Calculated properties

When tetragonal TaNb2N3 (#123) is calculated with MACE-MPA-0 (machine-learned potential) (remark: without LO-TO splitting), the highest zone-center phonon frequency is 436 cm⁻¹.
When CaAuZn2Sn (I4mm) is calculated with hybrid DFT (HSE06) (remark: without LO-TO splitting), the highest zone-center phonon frequency is 169 cm⁻¹.
We ran CHGNet 0.3.0 (machine-learned potential) on Ca2CuO3 (Immm) (remark: without LO-TO splitting) and found that its highest zone-center phonon frequency is 600 cm⁻¹. In the lab, it shows a highest zone-centre phonon of 670 cm⁻¹ (powder, FTIR transmission).
We ran DFT-PBEsol on orthorhombic Rb2AuCl (#63) (uniaxial strain ε = +1.2% along [010]) (remark: without LO-TO splitting) and found that its highest zone-center phonon frequency is 141 cm⁻¹.
When CaMnS2O8 (C2/m) is calculated with DFT-PBEsol (remark: without LO-TO splitting), the highest zone-center phonon frequency is 1209 cm⁻¹.
When monoclinic CdAl2Te2Se2 (#5) is calculated with DFT-PBEsol (remark: without LO-TO splitting), the highest zone-center phonon frequency is 354 cm⁻¹.
When orthorhombic LaLuCo2Si2 (#74) (uniaxial strain ε = +1.2% along [100]) is calculated with DFT (r2SCAN) (remark: without LO-TO splitting), the highest zone-center phonon frequency is 393 cm⁻¹.
We ran DFT-PBEsol on hexagonal Au5In (#189) (remark: without LO-TO splitting) and found that its highest zone-center phonon frequency is 151 cm⁻¹.
When tetragonal PbGeO4 (#113) is calculated with PET-OMAD-S (machine-learned potential) (remark: without LO-TO splitting), the highest zone-center phonon frequency is 715 cm⁻¹.
When rhombohedral LiYSSe (#160) is calculated with DFT-PBEsol (remark: without LO-TO splitting), the highest zone-center phonon frequency is 292 cm⁻¹.
When rhombohedral AuCuBr6 (#148) is calculated with DFT (r2SCAN) (remark: without LO-TO splitting), the highest zone-center phonon frequency is 195 cm⁻¹.
When orthorhombic RbKBr2F2 (#63) (biaxially strained by -1.5% in the (100) plane) is calculated with DFT (r2SCAN) (remark: without LO-TO splitting), the highest zone-center phonon frequency is 309 cm⁻¹.
When cubic V3SnN (#221) is calculated with DFT (LDA) (remark: without LO-TO splitting), the highest zone-center phonon frequency is 645 cm⁻¹.
When monoclinic SeOCl2 (#11) is calculated with r2SCAN+D3(BJ) (remark: without LO-TO splitting), the highest zone-center phonon frequency is 980 cm⁻¹.
We ran hybrid DFT (HSE06) on tetragonal Mg3Y2La (#123) (remark: without LO-TO splitting) and found that its highest zone-center phonon frequency is 217 cm⁻¹.
When orthorhombic InAl4As3P2 (#44) is calculated with DFT (r2SCAN) (remark: without LO-TO splitting), the highest zone-center phonon frequency is 437 cm⁻¹.
We ran MACE-MPA-0 (machine-learned potential) on tetragonal Mg3Sc2Ru (#123) (remark: without LO-TO splitting) and found that its highest zone-center phonon frequency is 244 cm⁻¹.
We ran rigid-ion Morse (force field) on tetragonal ordered Sr0.5Ca0.5O (#141) (remark: without LO-TO splitting) and found that its highest zone-center phonon frequency is 478 cm⁻¹.
We ran DFT-PBEsol on CaMg2H6 (P4/mmm) (+1.6% biaxial strain in the (110) plane) (remark: without LO-TO splitting) and found that its highest zone-center phonon frequency is 1638 cm⁻¹.
We ran MACE-MPA-0 (machine-learned potential) on hexagonal VSe (#194) (biaxially strained by -1.6% in the (0001) plane) (remark: not the ground state; without LO-TO splitting) and found that its highest zone-center phonon frequency is 204 cm⁻¹.
We ran DFT-PBEsol on trigonal Os3As2 (#164) (under +3% shear between [0001] and [11-20]) (remark: without LO-TO splitting) and found that its highest zone-center phonon frequency is 280 cm⁻¹.
We ran DFT-PBEsol on orthorhombic Hf2PdSi2 (#71) (at 1.5 GPa) (remark: without LO-TO splitting) and found that its highest zone-center phonon frequency is 472 cm⁻¹.
When triclinic In2Si2S3O3 (#1) (uniaxial strain ε = -2% along [001]) is calculated with DFT-PBEsol (remark: without LO-TO splitting), the highest zone-center phonon frequency is 858 cm⁻¹.
We ran DFT-PBEsol on orthorhombic SnAlF5 (#71) (remark: without LO-TO splitting) and found that its highest zone-center phonon frequency is 594 cm⁻¹.
We ran DFT-PBEsol on BaSrAg2S2Se (Cm) (at 2 GPa) (remark: without LO-TO splitting) and found that its highest zone-center phonon frequency is 278 cm⁻¹.
We ran r2SCAN+rVV10 on monoclinic ZrTi2S2Se4 (#5) (remark: without LO-TO splitting) and found that its highest zone-center phonon frequency is 332 cm⁻¹.
We ran hybrid DFT (HSE06) on arsenopyrite-type FeAsTe (uniaxially strained by -3% along [010], zero transverse strain) (remark: without LO-TO splitting) and found that its highest zone-center phonon frequency is 365 cm⁻¹.
We ran hybrid DFT (HSE06) on CuHf2As3 (P-4m2) (on the lattice of CuHf2Sb3) (remark: without LO-TO splitting) and found that its highest zone-center phonon frequency is 153 cm⁻¹.
When orthorhombic Ti2AgAl3 (#65) (biaxially strained by -1.5% in the (010) plane) is calculated with DFT-PBEsol (remark: without LO-TO splitting), the highest zone-center phonon frequency is 360 cm⁻¹.
We ran EAM (force field) on Ta4Au (I4/m) (+2% biaxial strain in the (110) plane, other dimensions held) (remark: doubtful: it relaxed to a cell whose proportions differ from the given one's by over 8%; without LO-TO splitting) and found that its highest zone-center phonon frequency is 140 cm⁻¹.
When orthorhombic Zr4RuCu (#65) (biaxially strained by +1% in the (100) plane) is calculated with DFT-PBEsol (remark: without LO-TO splitting), the highest zone-center phonon frequency is 221 cm⁻¹.
We ran DFT (LDA) on L12 Ni3Ge (Pm-3m) (-4.5% biaxial strain in the (111) plane, other dimensions held) (remark: without LO-TO splitting) and found that its highest zone-center phonon frequency is 397 cm⁻¹.